Calculated properties

| Compound | Space group | System | Method | Remark | Result | experimental value |
|---|---|---|---|---|---|---|
| Bi5Os2O12 | C2/m | - | DFT (r2SCAN) | - | volumetric mass density 9.63 g/cm^3; decomposition energy (negative if stable) 50 meV/atom; cohesive energy (E_coh) 4.45 eV atom⁻¹ | - |
| beta-Sr2GeN2 | - | - | DFT (r2SCAN) | - | mean atomic volume 18.8 Å^3/atom | Sr2GeN2 (P42/mbc): volume 18.74 Å³/atom (diffraction) |
| 6H-Ba3Fe2WO9 | - | - | hybrid DFT (HSE06) | - | theoretical electronic band gap 2.88 eV | - |
| MgGa2Te4 | I-4 | (103) surface | DFT (r2SCAN) | - | surface formation energy 0.40 J/m² | - |
| Lu3Cu3Ga8 | Immm | - | DFT (r2SCAN) | - | shear modulus 53 GPa; elastic modulus 135 GPa | - |
| PrTaO4 | P21/c | - | hybrid DFT (HSE06) | - | volumetric mass density 7.95 g/cm^3; decomposition energy (negative if stable) 13 meV/atom | - |
| orthorhombic ZnSiN2 | - | - | DFT (r2SCAN) | - | B_0 214 GPa | - |
| LiCaSb | Pnma | - | DFT (r2SCAN) | - | magnetic moment per atom 0.00 μB/atom | - |
| Sc15In16GaO48 | R3 | - | r2SCANh | - | heat of formation -2.78 eV atom⁻¹ | - |
| ScW12Mo11O48 | Cmmm | - | r2SCAN+U | - | B_0 232 GPa | - |
| Sc3CoC4 | Immm | (100) surface | DFT (r2SCAN) | - | work function Φ 3.67 eV | - |
| ScWSi | Pnma | (101) surface | DFT (r2SCAN) | - | work function Φ 3.67 eV | - |
| AgZnAl | P3m1 | - | DFT (r2SCAN) | - | B_0 97 GPa | - |
| La3Nd2Sn4 | P21/c | (20-1) surface | r2SCAN+rVV10 | - | surface formation energy 1.08 J/m² | - |
| Mg4NiO4(OH)2 | P-3 | - | r2SCAN+U+rVV10 | the magnetic order is undecided | largest local moment 1.70 μ_B; magnetisation μ_0M 0.21 T; ferromagnetic stabilization energy relative to the lowest competing magnetic order 0.0 meV per magnetic atom | - |
| Ba5P2O2 | Ima2 | (010) surface | DFT (r2SCAN) | - | surface formation energy 0.50 J/m² | - |
| YbRhSn | P-62m | - | r2SCAN+rVV10 | - | volumetric mass density 10.67 g/cm^3; decomposition energy (negative if stable) 13 meV/atom; cohesive energy (E_coh) 4.68 eV atom⁻¹; total density of states (TDOS) at E_F 0.96 per eV per atom | - |
| ZrMnGe | Pnma | (210) surface | DFT (r2SCAN) | - | surface formation energy 1.64 J/m² | - |
| rock salt ThN | Fm-3m | - | DFT-PBEsol | - | magnetic moment per atom 0.00 μB/atom | - |
| ZnTe | P4/nmm | - | r2SCAN+D4 | - | magnetic moment per atom 0.00 μB/atom | - |
| Bi3Sb | R3m | - | r2SCAN+D4 | - | heat of formation 0.00 eV atom⁻¹ | - |
| TiSn7O16 | R-3 | - | r2SCANh | - | heat of formation -1.93 eV atom⁻¹ | - |
| Ru16AuSi15 | Fm-3m | - | DFT (r2SCAN) | - | volumetric mass density 9.22 g/cm^3; decomposition energy (negative if stable) 60 meV/atom; cohesive energy (E_coh) 6.00 eV atom⁻¹; total density of states (TDOS) at E_F 0.22 per eV per atom | - |
| AgCu3Al4Te8 | P1 | - | an optimally tuned hybrid with spin-orbit coupling | - | theoretical electronic band gap 2.41 eV | - |
| tetradymite-type Sb2Te2Se | - | (11-20) surface, slab: large | the study of adsorption in HSE06 (starting from r2SCAN+rVV10's structures) | - | ΔE_ads(CO) at the HSE06 level -0.02 eV | - |
| TiSe3 | P21/m | (001) surface | r2SCAN+D4 | - | IP 5.06 eV | - |
| scheelite-type NaLaW2O8 | I-4 | - | HSE06+D3 | - | theoretical E_g^dir 5.84 eV; theoretical band gap with SOC 5.75 eV; volumetric mass density 6.77 g/cm^3; decomposition energy (negative if stable) -29 meV/atom | NaLaW2O8 (I41/a): optical gap 4.07 eV (powder, UV absorption spectroscopy) |
| ZrCoGe | Pnma | - | DFT (r2SCAN) | - | rms Fermi velocity 2.18 10⁵ m/s; plasma frequency for light polarized along a 2.06 eV; plasma frequency ω_p along b 2.54 eV; intraband plasma frequency for c-axis polarisation 2.33 eV | - |
| FeCo3Al2 | P-3m1 | - | DFT (r2SCAN) | - | shear modulus 117 GPa; elastic modulus 293 GPa | - |
| Mg2Cd2Te3Se | P-4m2 | neutral Cd vacancy, Cd-rich growth conditions | r2SCAN+rVV10 | - | defect formation energy 2.97 eV | - |
| TbZrO3Cl | C2/m | - | DFT (r2SCAN) | - | heat of formation -3.58 eV atom⁻¹ | - |
| Ta2NiRh5 | Pbam | - | DFT (r2SCAN) | - | degree of current spin polarization (negative when minority-spin dominated) 0.00 %; lowest Drude plasma frequency in any crystal direction 3.76 eV; max. eigenvalue of the ω_p tensor 3.98 eV; resistivity scaling figure of merit ρ_0 × λ 13.1 10⁻¹⁶ Ω m²; ρλ along the best axis 12.2 10⁻¹⁶ Ω m²; resistivity × electron MFP, worst axis 13.7 10⁻¹⁶ Ω m² | - |